Benchmark for KErTe2 (R-3m)

Lattice constant a: calculated: PBEsol 4.416 Å | measured: 4.41 Å (diffraction)
Volume: calculated: HSE06 35.38 Å³/atom; PBEsol 34.3 Å³/atom; r²SCAN+rVV10 34.25 Å³/atom; r2SCAN 35.01 Å³/atom; rev-vdW-DF2 34.45 Å³/atom; HISS 35.3 Å³/atom; PET-OMat-S (machine-learned potential) 35.65 Å³/atom; MACE-MPA-0 (machine-learned potential) 35.52 Å³/atom; optB86b-vdW 34.37 Å³/atom; PBE 35.56 Å³/atom | measured: 34.06 Å³/atom (diffraction)
Lattice constant c: calculated: PBEsol 24.35 Å | measured: 24.27 Å (diffraction)